DFT results

We ran r²SCAN on Mn2Ni2PdCu [I4/mmm, tetragonal] (I4/mmm atomic arrangement with 56% mixed pairs) and found that its density is 8.594 g/cm³, its mean distance to the nearest neighbour is 2.536 Å, its lattice constant a is 4.201 Å and its lattice constant c is 17.40 Å. We ran r2SCAN+D3(BJ) on CO2 [P42/mnm] and found that its bulk modulus is 11 GPa. In the lab, CO2 (I, Pa-3) shows a bulk modulus of 6 GPa (high-pressure phase, zero-pressure value). When Ca3Ag2Ga [P4/mmm] (+2% biaxial strain in the (100) plane) is calculated with HISS, the volume is 27 Å³/atom. We ran PBEsol on an ultrathin sheet of ordered As2S1.5Te1.5 (biaxially strained in plane by +1.5%) (remark: doubtful) and found that its ionization energy is 6.0 eV. We ran PBEsol on Mn3Fe7Ni2Pd2 [P4mm, tetragonal] (remark: doubtful) and found that its mean distance from the Ni site to its 12 nearest neighbours is 2.495 Å. When Cd2Ru3O8 [C2/m] is calculated with r²SCAN, the density of states within about 0.4 eV of the Fermi level is 0.335 states/eV per atom, the spin polarisation near the Fermi level is -58.29 % and the largest spin moment on one atom is 1.283 μB. We ran PBEsol on MnCo4Pd [P3m1, trigonal] (remark: doubtful) and found that its energy of formation is 0.1 eV/atom. When Pd3InSn2 [P6/mmm, hexagonal] is calculated with PBEsol, the energy of formation is -0.5 eV/atom. When Pt3Cu4 [R3m, rhombohedral] is calculated with r²SCAN, the volume is 13 Å³/atom. When WRh3 [Pm-3m, cubic] is calculated with r²SCAN, the energy of formation is -0.2 eV/atom. When Ge2Sn2SeTe3 [C2/m, monoclinic] is calculated with B1WC (remark: doubtful), the theoretical band gap is 0.5 eV. We ran r2SCAN+D4 on octachloronaphthalene (C10Cl8) [P21/c, monoclinic] and found that its volume is 18 Å³/atom. As measured, it has a volume of 17.53 Å³/atom (100 K, diffraction). We ran r2SCAN+D3(BJ)-ATM on C3H7NO2S [P212121] and found that its volume is 9 Å³/atom. Experiment gives it a volume of 9.40 Å³/atom (30 K, diffraction). We ran HISS on NbAu [P4/mmm, tetragonal] (+1% biaxial strain parallel to (001)) and found that its theoretical band gap is 0.0 eV. We ran r²SCAN on Ti6CuTe2 [P-62m, hexagonal] (lattice fixed to that of Zr6CuTe2) and found that its density of states within about 0.2 eV of the Fermi level is 0.848 states/eV per atom. When C28H14O6 [P21/c, monoclinic] (under 8 GPa) is calculated with MVS, the theoretical band gap is 0.6 eV. When PtPdSi2 [P21/m, monoclinic] (+1.2% biaxial strain parallel to (010)) is calculated with PBEsol, the volume is 15 Å³/atom. When Sr2SiH8 [C2/m, monoclinic] is calculated with OFR2, the mean electron mass is 0.62 m_e. We ran rVV10 on carbon diselenide (CSe2) [Pa-3, cubic] (under 1.5 GPa) and found that its mean electron mass is 1.45 m_e. We ran MS0 on W3Pt [Pm-3n] (on the lattice of Cr3Pt) and found that its density of states within about 0.2 eV of the Fermi level is 0.620 states/eV per atom. We ran AM05 on LaZnGa3 [I-4m2, tetragonal] and found that its density of states within about 0.2 eV of the Fermi level is 0.282 states/eV per atom. When ordered Mo0.5W0.5S2 [P-6m2, hexagonal] is calculated with rev-vdW-DF2, the onset of strong absorption (10 per μm) is 1.974 eV, the reflectance at 589 nm is 42.24 %, the refractive index at 589 nm is 4.649, the extinction coefficient at 589 nm is 0.537, the refractive index at 193 nm is 1.646 and the extinction coefficient at 193 nm is 2.449. We ran HSE06 on Ca3Nb2O8 [R-3m] and found that its volume is 15 Å³/atom. When Al5P2AsSb2 [R3m, rhombohedral] (R3m atomic arrangement with 21% mixed pairs) is calculated with PET-MAD-S 1.6 (machine-learned potential), the shear modulus (Hill average) is 35.87 GPa, the Young's modulus (Hill average) is 90.57 GPa, the elastic constant C11 is 114.6 GPa, the elastic constant C12 is 39.43 GPa, the elastic constant C13 is 32.80 GPa and the elastic constant C33 is 133.4 GPa. When Sn3Sb4 [P-43m, cubic] (under 2 GPa) is calculated with PBEsol, the volume is 32 Å³/atom. When C3H5NTe2 [P-1, triclinic] is calculated with DD-r2SCANH, the theoretical band gap is 3.5 eV. We ran HSE06 on ordered Hg0.4Cd0.6Te [R3m, rhombohedral] and found that its theoretical smallest direct gap is 0.695 eV. We ran PBEsol on GaAl2B2As5 [R3m, rhombohedral] and found that its theoretical smallest direct gap is 0.318 eV. When C2Cl2FNS [P212121, orthorhombic] is calculated with HSE06+D3, the theoretical band gap is 5.2 eV. We ran r²SCAN on Ti2Cu3Ag3 [Pmm2] (+2.4% biaxial strain in the (001) plane) and found that its density of states within about 0.2 eV of the Fermi level is 0.687 states/eV per atom, its energy relative to the unstrained cell is 10.35 meV/atom and its mean in-plane stress, positive in tension is 4.632 GPa. We ran LDA on Hf4SnS7Se3 [P3m1, trigonal] and found that its theoretical band gap is 0.4 eV. When Cd6SnS3Se4 [Cm, monoclinic] (+2% biaxial strain parallel to (001)) is calculated with BLYP, the density of states within about 0.4 eV of the Fermi level is 0.079 states/eV per atom.